Compound & Space group & System & Theory & Result & experimental value \\
\hline
Ga$_{2}$S$_{2}$Te & I4$_{1}$md & Br substituting for S (Br$_{\mathrm{S}}$), 1 in 12 & r²SCAN & lattice constant a 7.227 Å; lattice constant c 10.24 Å; mean distance from the doped site to its 3 nearest neighbours 2.660 Å; change in volume per atom 2.581 % & - \\
Sn$_{2}$SiGe$_{2}$ & C2/m & - & r²SCAN & lattice constant a 6.694 Å; lattice constant b 3.841 Å; lattice constant c 8.874 Å; density 6.182 g/cm³; mean distance to the nearest neighbour 2.721 Å; β of the conventional cell 104.7 ° & - \\
KHfO3 & C2/c & - & r²SCAN & lattice constant a 10.29 Å; lattice constant b 11.47 Å; lattice constant c 5.515 Å; density 5.425 g/cm³; mean distance to the nearest neighbour 2.042 Å; β of the conventional cell 92.68 ° & - \\
cotunnite HfO2 & Pnma & - & HSE06 & lattice constant a 5.533 Å; lattice constant b 3.318 Å; lattice constant c 6.468 Å; density 11.78 g/cm³; mean distance to the nearest neighbour 2.135 Å; shortest distance between two atoms 2.130 Å & HfO2 (tetragonal, P42/nmc): density 10010 kg/m³, or 10.01 g/cm³ \\
K2UF6 & P-62m & Ca substituting for K, 16.7% Ca & PBEsol & lattice constant a 6.431 Å; lattice constant c 3.688 Å; mean distance from the doped site to its 9 nearest neighbours 2.496 Å; change in volume per atom -3.316 % & - \\
PdTl$_{2}$Cl$_{6}$ & Fm$\bar{3}$m & - & HSE06 & lattice constant a 9.972 Å; density 4.876 g/cm³; mean distance to the nearest neighbour 2.581 Å; mean distance from Cl to its nearest neighbour 2.310 Å & - \\
Rb$_{2}$SrZn$_{2}$S$_{4}$ & C2/m & - & r²SCAN & lattice constant a 15.80 Å; lattice constant b 4.072 Å; lattice constant c 7.990 Å; density 3.587 g/cm³; mean distance to the nearest neighbour 2.621 Å; β of the conventional cell 111.2 ° & - \\
O1-NiO2 & P-3m1 & Cu substituting for Ni, 1 in 9 & r2SCAN+D3(BJ) & lattice constant a 2.785 Å; lattice constant c 4.335 Å; mean distance from the doped site to its 6 nearest neighbours 1.910 Å; change in volume per atom -0.493 % & - \\
In5Ga2P5As2 & Cm & Sn substituting for Ga (next to 4 P), 1 in 6 & r²SCAN & lattice constant a 7.206 Å; lattice constant b 4.161 Å; lattice constant c 23.75 Å; mean distance from the doped site to its 4 nearest neighbours 2.643 Å; change in volume per atom 1.623 % & - \\
Cu$_{2}$CdSiS$_{2}$Se$_{2}$ & Fmm2 & - & r²SCAN & lattice constant a 7.890 Å; lattice constant b 7.926 Å; lattice constant c 10.58 Å; density 4.916 g/cm³; mean distance to the nearest neighbour 2.278 Å; shortest distance between two atoms 2.159 Å & - \\
Ba$_{3}$Tb$_{2}$O$_{5}$Cl$_{2}$ & I4/mmm & Lu substituting for Tb (Lu$_{\mathrm{Tb}}$), 1 in 4 & PBEsol & lattice constant a 4.380 Å; lattice constant c 24.66 Å; mean distance from the doped site to its 5 nearest neighbours 2.158 Å; change in volume per atom -1.109 % & - \\
Nb$_{8}$Pb & I4/mmm & - & r²SCAN & lattice constant a 9.961 Å; lattice constant c 3.402 Å; density 9.350 g/cm³; mean distance to the nearest neighbour 2.828 Å; mean distance from Nb to its 14 nearest neighbours 3.086 Å & - \\
Bi$_{3}$Sb$_{3}$Se$_{2}$Te$_{7}$ & P3m1 & - & r2SCAN+D3(BJ) & lattice constant a 4.283 Å; lattice constant c 30.70 Å & - \\
orthorhombic perovskite yttrium orthoscandate & - & Au substituting for Sc (Au$_{\mathrm{Sc}}$), 1 in 8 & HSE06 & lattice constant a 5.714 Å; lattice constant b 7.936 Å; lattice constant c 5.419 Å; mean distance from the doped site to its 6 nearest neighbours 2.173 Å; change in volume per atom 0.740 % & - \\
SrPt$_{2}$GaGe & P4/nmm & - & r²SCAN & lattice constant a 4.359 Å; lattice constant c 10.38 Å; density 10.44 g/cm³; mean distance to the nearest neighbour 2.698 Å; shortest distance between two atoms 2.532 Å & - \\
Cd$_{3}$Hg$_{2}$STe$_{4}$ & R3m & - & HSE06 & lattice constant a 4.550 Å; lattice constant c 55.71 Å; density 6.389 g/cm³; mean distance to the nearest neighbour 2.754 Å; shortest distance between two atoms 2.573 Å & - \\
CrHfAs$_{2}$ & P$\bar{3}$m1 & Ta substituting for Hf (Ta$_{\mathrm{Hf}}$), 1 in 8 & r²SCAN & lattice constant a 3.694 Å; lattice constant c 6.203 Å; mean distance from the doped site to its 8 nearest neighbours 2.782 Å; change in volume per atom -0.858 % & - \\
SrMg$_{2}$Sn$_{2}$ & Cmme & - & PBEsol & lattice constant a 6.679 Å; lattice constant b 6.741 Å; lattice constant c 12.14 Å & - \\
Mg$_{2}$Zn$_{3}$S$_{2}$Te$_{3}$ & R3m & - & HSE06 & lattice constant a 4.214 Å; lattice constant c 52.04 Å; density 4.306 g/cm³; mean distance to the nearest neighbour 2.502 Å; shortest distance between two atoms 2.345 Å & - \\
inverse perovskite La$_{3}$InN & - & - & PBEsol & lattice constant a 5.064 Å; density 6.975 g/cm³; mean distance to the nearest neighbour 2.742 Å; mean distance from N to its 6 nearest neighbours 2.532 Å & a = 5.102 Å (single crystal, single-crystal diffraction), density 6.821 g/cm³ (cubic, calculated from X-ray lattice parameter) \\
Zr$_{2}$Co$_{2}$Al & P4/mbm & - & r²SCAN & lattice constant a 6.925 Å; lattice constant c 3.316 Å; density 6.835 g/cm³; mean distance to the nearest neighbour 2.576 Å; shortest distance between two atoms 2.530 Å & - \\
ZnSn$_{4}$ & Ccce & - & r²SCAN & lattice constant a 6.422 Å; lattice constant b 12.01 Å; lattice constant c 6.569 Å; density 7.084 g/cm³; mean distance to the nearest neighbour 2.881 Å; shortest distance between two atoms 2.881 Å & - \\
BiTeSe$_{4}$ & P$\bar{1}$ & - & rVV10 & lattice constant a 4.022 Å; lattice constant b 6.557 Å; lattice constant c 7.103 Å; density 6.272 g/cm³; mean distance to the nearest neighbour 2.888 Å; mean spacing of the layers 6.046 Å & - \\
LaPt$_{4}$In & F$\bar{4}$3m & - & r²SCAN & lattice constant a 7.698 Å; density 15.05 g/cm³; mean distance to the nearest neighbour 2.867 Å; mean distance from La to its 16 nearest neighbours 3.228 Å & - \\